compound & space group & system & method & remark & volume [Å³/atom] & lab value \\
\hline
tetragonal Ir-Ru compound IrRu & P4/mmm, No. 123 & - & PBEsol & - & 13.7 & - \\
tetragonal Ce2SnSiO8 & I-4m2, No. 119 & under biaxial strain of +1% in the (110) plane & SevenNet-0 (machine-learned potential) & - & 14.4 & - \\
Ga2AlN3 & P3m1 & -1.5% biaxial strain in the (0001) plane & PBEsol & - & 10.8 & - \\
rhombohedral ordered Hf0.6Zr0.4C & R-3m, No. 166 & - & PET-OMat-S (machine-learned potential) & - & 12.7 & - \\
Ta2NbC3 & P-3m1 & - & WC & - & 11.0 & - \\
cubic potassium mercury bismuth fluoride (K2HgBiF6) & Fm-3m, No. 225 & - & PBEsol & - & 21.0 & - \\
tetragonal chromium molybdenum oxide (CrMoO6) & P4/mmm, No. 123 & - & PBE & - & 13.0 & - \\
B2 ScAl & Pm-3m & - & PBE & - & 19.3 & - \\
CsMgF3 & Pm-3m & - & PBEsol & - & 14.6 & - \\
rhombohedral lead hafnium zirconium oxide (Pb2HfZrO6) & R3m, No. 160 & - & SevenNet-0 (machine-learned potential) & - & 15.0 & - \\
trigonal GeSi4C4Sn & P3m1, No. 156 & - & PET-MAD-S 1.6 (machine-learned potential) & - & 13.2 & - \\
orthorhombic Nb-Cu-Al compound Nb2CuAl & Pmmm, No. 47 & - & PET-MAD-S 1.6 (machine-learned potential) & - & 15.6 & - \\
hexagonal rhenium nitride (Re3N) & P-6m2, No. 187 & under biaxial strain of +1% in the (11-20) plane & PET-OMAD-S (machine-learned potential) & - & 12.2 & - \\
Ru2PdNi2Si10 & R3m & - & vdW-DF-C09 & - & 14.7 & - \\
monoclinic zinc vanadium oxide (ZnV2O6) & C2, No. 5 & at 5 gigapascals & PBEsol & - & 10.4 & ZnV2O6 (C2) at ambient pressure: volume = 11.07 Å³/atom (diffraction) \\
cubic Si & Pm-3m, No. 221 & under biaxial strain of -2% in the (111) plane & PBEsol & - & 15.9 & unstrained Si (Fd-3m): volume = 20.02 Å³/atom (298 K, diffraction) \\
wurtzite Si0.5Ge0.5 & P63mc, No. 186 & under biaxial strain of -0.8% in the (0001) plane & GFN1-xTB (tight binding) & - & 22.9 & - \\
tetragonal Cd2ZnS2Se & I-4m2, No. 119 & - & r2SCAN & - & 24.2 & - \\
monoclinic MnAsO2F2 & C2/c, No. 15 & - & PBE+U & - & 13.2 & - \\
hexagonal tungsten germanide (WGe) & P-6m2, No. 187 & - & PET-OMat-S (machine-learned potential) & - & 15.9 & - \\
rhombohedral aluminum gallium magnesium oxide (AlGaMgO4) & R3m, No. 160 & - & PBEsol & - & 10.3 & - \\
orthorhombic Ni-Cu-Sn compound Ni2CuSn & Ama2, No. 40 & under biaxial strain of +1.2% in the (001) plane & PBEsol & - & 13.0 & unstrained Ni2CuSn (Fm-3m): volume = 13.05 Å³/atom (diffraction) \\
LaAu3GaAl & P2/m & - & PET-OMat-S (machine-learned potential) & - & 20.3 & - \\
trigonal ordered Hg0.5Cd0.5Se & P3m1, No. 156 & at 3 gigapascals & MACE-MPA-0 (machine-learned potential) & - & 28.7 & - \\
orthorhombic silver nickel chromium fluoride (Ag2NiCrF7) & Imma, No. 74 & - & PBE+U & - & 13.8 & - \\
tetragonal Co-Pd-Pt-Cu compound Co2PdPtCu4 & P4mm, No. 99 & - & PBE & - & 12.7 & - \\
tetragonal Fe2Ni4GeSi & P4/mmm, No. 123 & under biaxial strain of +2% in the (001) plane & PET-OMat-S (machine-learned potential) & - & 11.5 & - \\
orthorhombic Nd-Co-Ga compound Nd3Co3Ga & Cmcm, No. 63 & - & PBE & - & 20.4 & - \\
hexagonal indium manganese oxide (InMnO3) & P63/mmc, No. 194 & - & PET-OMat-S (machine-learned potential) & not the ground state & 12.2 & - \\
trigonal ordered Ga0.5Al0.5N & P3m1, No. 156 & under biaxial strain of +1% in the (11-20) plane & PBEsol & - & 11.1 & - \\
trigonal titanium vanadium molybdenum nitride (TiVMoN3) & P3m1, No. 156 & at 1.5 gigapascals & PET-OMAD-S (machine-learned potential) & - & 9.1 & - \\
orthorhombic Nb-W compound NbW & Cmmm, No. 65 & uniaxial [010] strain of -0.75% & PET-OMat-S (machine-learned potential) & - & 17.1 & - \\